Fe4 K1 Mn1 O9 Rb1 in Cmcm; r2SCAN+U; volume per atom 13.2 Å³ per atom
NaSr3TaO6 in R-3c; r2SCAN; volume per atom 14.6 Å³ per atom
Bi1 Hf2 Na1 O6 in Pc; r2SCAN; volume per atom 13.4 Å³ per atom
Bi1 Fe2 La1 O6 in R$\bar{3}$; r2SCAN+rVV10; volume per atom 11.9 Å³ per atom
tungsten(V) chloride in C2/m; r2SCAN; volume per atom 27.7 Å³ per atom
F3 Rb1 Sn1 in P6$_{3}$mc; HSE06; volume per atom 29.1 Å³ per atom; vs experiment: F3 Rb1 Sn1 (P21/c): volume = 20.64 Å³/atom (296 K, diffraction)
Mn2 V1 Zn1 in Fm$\bar{3}$m; r2SCAN; volume per atom 13.9 Å³ per atom
Be1 Hf1 Rh2 in Fm$\bar{3}$m; r2SCAN; volume per atom 14.2 Å³ per atom
uranium nitride bromide in P4/nmm; HSE06+D3; volume per atom 18.7 Å³ per atom; vs experiment: volume = 20.61 Å³/atom (diffraction)
B1 Mo1 O6 Y1 in P2$_{1}$; r2SCAN+rVV10; volume per atom 11.5 Å³ per atom
barium selenite in P2$_{1}$/m; PBE; volume per atom 18.2 Å³ per atom
NiPdAs in P-62m; r2SCAN+rVV10; volume per atom 13.6 Å³ per atom
La1 Li1 O2 in P3m1; r2SCAN+rVV10; volume per atom 15.5 Å³ per atom
Ge1 Ti3 Y1 in I4/mmm; optB86b-vdW; volume per atom 19.2 Å³ per atom
Cu3 K1 Te2 in C2/m; r2SCAN; volume per atom 23.4 Å³ per atom; vs experiment: volume = 23.66 Å³/atom (diffraction)
Ba3 Dy4 O9 in R$\bar{3}$c; r2SCAN; volume per atom 17.0 Å³ per atom; vs experiment: Ba3 Dy4 O9 (R3): volume = 17.13 Å³/atom (diffraction)